Simulation summary

We ran GW (G0W0 from PBE) on anatase-type O2Sn (space group #141) (under uniaxial strain of +3% in the [001] direction) and found that its calculated Eg is 3.29 eV. Experiment gives O2Sn (phase not stated) a band gap of 3.5 eV (approximate value, undoped n-type).
We ran GFN1-xTB (tight binding) on ordered Hf0.25Ti0.75O2 (space group #8) (+2.4% biaxial (010) strain at constant perpendicular cell length) and found that its ΔE vs. the undeformed cell is 9.702 meV atom⁻¹ and its mean in-plane stress σ∥ (positive = tensile) is 5.208 GPa.
We ran PW91 on Ag2S (space group Cmcm) (-2.4% biaxial strain in the (001) plane, other dimensions held) (remark: doubtful: it relaxed to a cell whose proportions differ from the given one's by over 8%) and found that its calculated lowest direct bandgap is 1.024 eV. In the lab, unstrained Ag2S (P21/c) shows a band gap of 0.92 eV.
When ordered GaP0.5As0.5 (space group #156) (at 1.5 GPa) is calculated with CHGNet 0.3.0 (machine-learned potential), the atomic volume is 21.6 Å^3/atom.
When CsCl-type CsI is calculated with r²SCAN, the atomic volume is 49.2 Å^3/atom. In experiments on CsI (Pm-3m), the volume is 47.62 Å³/atom (diffraction).
When HfMoS5 (space group #6) (at 2.5 GPa) is calculated with r²SCAN, the atomic volume is 23.3 Å^3/atom.
When C6Ta5Ti (space group #164) is calculated with PET-OMAD-S (machine-learned potential) (remark: without LO-TO splitting), the highest phonon wavenumber at q = 0 (without LO–TO splitting) is 702 cm⁻¹.
When PdPtCu6 (space group Fm-3m) is calculated with r²SCAN, the atomic volume is 12.4 Å^3/atom.
When BaO6PbSnSr (space group #82) is calculated with GGA-PBE, the frequency of the lowest Γ-point optical mode (negative values denote imaginary frequencies) is -90.88 cm⁻¹.
When As2In3P (space group #119) is calculated with PET-OMAD-S (machine-learned potential), the incompressibility is 56 GPa.
We ran SCAN on MnO (space group #166) (under uniaxial strain of +2% in the [11-20] direction) and found that its directional harmonic mean hole mass ⟨1/mh*⟩⁻¹ is 0.824 m_0 and its largest on-site spin moment is 4.434 Bohr magnetons. In the lab, unstrained MnO (NaCl type, rhombohedrally distorted, R-3m) shows an ordered moment of 4.7 μB (for Mn).
When AlCu (space group #187) (under uniaxial strain of -1% in the [1-100] direction) is calculated with LDA, the calculated Eg is 0.00 eV. In the lab, unstrained AlCu (body-centered orthorhombic) shows a band gap of 0 eV (metallic, no gap).
We ran rSCAN on Li2MnO8Ta3 (space group #160) (uniaxial strain ∥ [0001]: +3%, transverse dimensions constant) and found that its magnetic moment per atom is 0.33 μB per atom.
When F8K2Mn2Sr (space group #166) is calculated with PBE+U, the lattice constant a is 6.392 Å and the c lattice constant is 20.72 Å.
When Sc3Ta2 (space group #156) is calculated with GGA-PBEsol, the formation enthalpy is 0.19 eV atom⁻¹.
When NiSi2 (space group Fm-3m) (at 4 GPa) is calculated with PET-MAD-S 1.6 (machine-learned potential) (remark: without LO-TO splitting), the highest phonon wavenumber at q = 0 (without LO–TO splitting) is 345 cm⁻¹.
We ran rSCAN on Ta (space group Im-3m) and found that its density of electronic states g(E) within roughly 0.2 eV on either side of the Fermi level is 1.264 states/eV per atom and its average vF is 6.154 10⁵ m/s.
When 8H-CSi (+0.8% (10-10) biaxial strain) is calculated with GFN1-xTB (tight binding), the calculated lowest direct bandgap is 2.847 eV. In experiments on unstrained CSi (cubic, F-43m), the smallest direct gap is 6.0 eV (300 K).
We ran LDA (VWN) on C5WZr4 (space group #166) (-1% (0001) biaxial strain) and found that its density of electronic states g(E) within roughly 0.2 eV on either side of the Fermi level is 0.241 states/eV per atom.
We ran LDA on ordered SnS0.25Se1.75 (space group #5) (keeping the Ge4SSe7 lattice) and found that its directional harmonic mean hole mass ⟨1/mh*⟩⁻¹ is 0.237 m_0.
We ran rev-vdW-DF2 on Br2P2RuW (space group #187) and found that its formation enthalpy is 0.17 eV atom⁻¹.
We ran GGA-PBE on HfO6SnSr2 (space group #87) and found that its formation enthalpy is -2.86 eV atom⁻¹.
We ran r²SCAN on P4Ta (space group #123) and found that its density of electronic states g(E) within roughly 0.4 eV on either side of the Fermi level is 0.358 states/eV per atom.
We ran PET-OMat-S (machine-learned potential) on ordered In0.5Ga0.5As (space group #115) (keeping the InGaSb2 lattice) and found that its GH is 21.60 GPa, its polycrystalline Young's modulus (Hill) is 43.89 GPa, its C11 is 45.33 GPa, its C12 is -3.12 GPa, its C13 is 2.76 GPa and its C33 is 40.54 GPa.
We ran MACE-MPA-0 (machine-learned potential) on MgZnSc4Se8 (space group F-43m) (-1% biaxial strain in the (001) plane) and found that its ΔE vs. the undeformed cell is 1.041 meV atom⁻¹ and its mean in-plane stress σ∥ (positive = tensile) is -0.672 GPa.
When ClCuFH (space group #160) (+1% (0001) biaxial strain) is calculated with PBE+D3(BJ) (remark: doubtful), the directional harmonic mean hole mass ⟨1/mh*⟩⁻¹ is 0.867 m_0.
When Cd2Dy4LiMn (space group #166) is calculated with GGA-PBEsol, the lattice constant a is 5.166 Å, the c lattice constant is 25.32 Å, the density is 7.975 g cm⁻³ and the mean nearest-neighbor separation is 3.091 Å.
We ran GGA-PBEsol on antiperovskite CFe3Ga and found that its incompressibility is 251 GPa.
When Ge3Si11 (space group R3m) (+1% uniaxial strain along [0001]) is calculated with PBE0, the calculated Eg is 1.55 eV.
When ordered Mg0.5Zn0.5Cl2 (space group #12) is calculated with CHGNet 0.3.0+D3(BJ) (machine-learned potential), the atomic volume is 21.7 Å^3/atom.
We ran GGA-PBE on ordered Sn1.5Ge0.5Pb (space group #44) and found that its incompressibility is 32 GPa.
We ran GGA-PBEsol on an isolated sheet of BiGeInTe4 and found that its density of electronic states g(E) within roughly 0.2 eV on either side of the Fermi level is 0.330 states/eV per atom.